{"compound": "LiH2PO4", "space_group": "Pna2_1, no. 33", "method": "DFT (r2SCAN)", "volume [Å³ per atom]": 10.2, "expt.": "volume = 10.29 Å³/atom (diffraction)"}
{"compound": "Tl3In3TeS2", "space_group": "P31m, no. 157", "method": "r2SCAN+rVV10", "remark": "without LO-TO splitting", "highest optical phonon frequency at Γ [cm⁻¹]": 207}
{"compound": "Ca7NiGe", "space_group": "P-6m2, no. 187", "method": "DFT (PBEsol)", "net spin moment [μ_B/atom]": 0.00}
{"compound": "cubic LaOF", "space_group": "F-43m, no. 216", "method": "G0W0 from r2SCAN, before the exciton", "calculated G₀W₀ quasiparticle gap (excitonic effects neglected) [eV]": 7.58}
{"compound": "ThOs2Ge2", "space_group": "I4/mmm", "method": "DFT (r2SCAN)", "calculated bandgap [eV]": 0.00}
{"compound": "vacancy-ordered double perovskite Cs2PtI6", "method": "hybrid DFT (HSE06)", "calculated smallest valence-to-conduction band separation at the same k-point [eV]": 1.18, "expt.": "optical gap = 1.3 eV (powder, UV-vis-NIR with integrating sphere)"}
{"compound": "LiNiSb", "space_group": "P63/mmc", "system": "wavelength: 633, thickness: 10", "method": "PBEsol, for the best-conducting or the mean polarisation", "lowest plasmon energy for the electric field along the most conductive direction or averaged over directions [eV]": 14.93}
{"compound": "LuTe", "space_group": "P-6m2, no. 187", "method": "r2SCAN+rVV10, from the optical spectrum", "Drude plasma frequency [eV]": 2.96}
{"compound": "MgCd2MoO6", "space_group": "R3, no. 146", "method": "DFT (r2SCAN)", "calculated density [g/cm3]": 6.05, "E_coh [eV atom⁻¹]": 4.61}
{"compound": "BaCaCl8", "space_group": "P-1", "method": "r2SCAN+rVV10", "E_form [eV atom⁻¹]": -1.77}
{"compound": "InTa2S4", "space_group": "Imm2", "method": "DFT (r2SCAN)", "density of states at the Fermi energy [per eV per atom]": 0.32}
{"compound": "MgIn", "space_group": "Pm-3m, no. 221", "method": "DFT (r2SCAN)", "volume [Å³ per atom]": 22.8, "expt.": "MgIn (P4/mmm): volume = 23.03 Å³/atom (diffraction)"}
{"compound": "CaSnSiO5", "space_group": "C2/c", "method": "r2SCAN+rVV10", "calculated density [g/cm3]": 4.57, "ΔE vs. competing phases [meV atom⁻¹]": -7, "E_coh [eV atom⁻¹]": 5.91, "expt.": "density = 4.3 g/cm³ (malayaite)"}
{"compound": "CaMgIn6", "space_group": "Fm-3m, no. 225", "system": "wavelength: 532, thickness: 10", "method": "DFT (PBEsol)", "minimum plasma energy over polarizations [eV]": 7.53, "reflectance at 532 nm [%]": 86, "plasmonic quality factor −ε_1/ε_2 at 532 nm": 2.43, "L*": 94, "colour coordinate a*": 0.00, "colour coordinate b*": 3}
{"compound": "Li2BC", "space_group": "R3m", "method": "r2SCAN+rVV10", "E_form [eV atom⁻¹]": -0.32}
{"compound": "NaLiI2", "space_group": "Pmc21", "method": "r2SCAN+rVV10", "volume [Å³ per atom]": 37.3}
{"compound": "alpha-GaF3", "method": "HSE06+D3", "calculated bandgap [eV]": 7.74, "expt.": "band gap = 9.8 eV"}
{"compound": "Pt2Ga7Si", "space_group": "P-4m2, no. 115", "method": "DFT (r2SCAN)", "calculated bandgap [eV]": 0.00}
{"compound": "Na2H4Te2O7", "space_group": "P-1", "method": "G0W0 with spin-orbit coupling", "calculated bandgap [eV]": 6.18}
{"compound": "Mg2Ru2Ge", "space_group": "I4/mmm, no. 139", "method": "DFT (r2SCAN)", "remark": "the magnetic order is undecided", "net spin moment [μ_B/atom]": 0.13}
{"compound": "NaZnF3", "space_group": "R3c, no. 161", "method": "DD-r2SCANH with spin-orbit coupling", "DD-r2SCANH minimum direct gap minus fundamental gap [eV]": 0.00}
{"compound": "SiNCl", "space_group": "Pmmn, no. 59", "method": "r2SCAN+D4", "remark": "without LO-TO splitting", "highest optical phonon frequency at Γ [cm⁻¹]": 831}
{"compound": "BPO4", "space_group": "P2/c, no. 13", "method": "DFT (r2SCAN)", "ν of the strongest IR band within 770–1250 cm⁻¹ [cm⁻¹]": 1076, "fraction of the full-spectrum IR intensity in the strongest line between 770 and 1250 cm⁻¹ [%]": 14, "maximum IR mode intensity (770–1250 cm⁻¹) [km/mol per formula unit]": 884, "total IR intensity per unit volume between 770 and 1250 cm⁻¹ [km/mol per Å³]": 86.02}
{"compound": "ZnHf(CN2)3", "space_group": "P-6c2", "method": "DFT (r2SCAN)", "E_form [eV atom⁻¹]": -0.38}
{"compound": "Li3Hg4", "space_group": "I-43d, no. 220", "method": "r2SCAN+rVV10", "calculated density [g/cm3]": 10.00, "ΔE vs. competing phases [meV atom⁻¹]": 78, "E_coh [eV atom⁻¹]": 1.38, "density of states at the Fermi energy [per eV per atom]": 0.29}
{"compound": "AgSe2", "space_group": "Pnnm, no. 58", "method": "DFT (PBEsol)", "volume [Å³ per atom]": 22.5}
{"compound": "Ga2Si2O7", "space_group": "C2/m", "method": "hybrid DFT (HSE06)", "E_form [eV atom⁻¹]": -2.42}
{"compound": "Rh2O3", "space_group": "R-3c, no. 167", "system": "temperature: 300", "method": "DFT (r2SCAN)", "κ_L along the highest-κ direction at 300 K (r2SCAN, BTE) [W/m·K]": 67.27, "Tr(κ_L)/3 of the isotopically pure material at 300 K (BTE, r2SCAN functional) [W/m·K]": 66.28, "four-phonon (4ph) share of scattering among the phonons responsible for heat transport at 300 K from the Peierls–Boltzmann equation in r2SCAN [%]": 2, "phonon mean free path at 50% cumulative lattice thermal conductivity at 300 K (BTE, r2SCAN) [nm]": 168.6}
{"compound": "NaGeSbO5", "space_group": "C2/c, no. 15", "method": "DFT (r2SCAN)", "calculated density [g/cm3]": 5.00, "ΔE vs. competing phases [meV atom⁻¹]": -18, "E_coh [eV atom⁻¹]": 4.53}
{"compound": "CsBaSn4", "space_group": "F-43m, no. 216", "method": "r2SCAN, from the optical spectrum", "Drude plasma frequency [eV]": 5.82}
{"compound": "Sc2BeZn3", "space_group": "R-3m, no. 166", "method": "DFT (r2SCAN)", "volume [Å³ per atom]": 15.6}
{"compound": "ScNbAs2", "space_group": "P6_3/mmc, no. 194", "method": "DFT (r2SCAN)", "volume [Å³ per atom]": 19.3}